Simulation summary

In experiments on CaCu3Pt4O12 (Im-3), the volume is 10.50 Å³/atom (diffraction). Within GGA-PBE, CaCu3Pt4O12 (Im-3) is found to have a V/N of 11 Å^3/atom.
WMoSi$_4$ (Cmme) was studied in GGA-PBEsol, where its V/N equals 13 Å^3/atom.
Hg$_4$ZnSe$_5$ (R3m) (-1% uniaxial deformation along [0001]) was studied in Stillinger-Weber (force field), where its V/N equals 27 Å^3/atom.
Within revPBE+D3, Cu2NF (P-4m2) (at 10 GPa) is found to have a V/N of 11 Å^3/atom.
Within PET-OMAD-S (machine-learned potential), YNb (P-6m2) is found to have a V/N of 23 Å^3/atom.
Within GGA-PBE, IrCoSi2 (Pmc21) is found to have a V/N of 13 Å^3/atom.
Within PET-OMat-S (machine-learned potential), VGeSi (F222) is found to have a V/N of 14 Å^3/atom.
Within GFN1-xTB (tight binding), W2S3Se (Cm) (-1.5% uniaxial strain along [010]) is found to have a V/N of 17 Å^3/atom.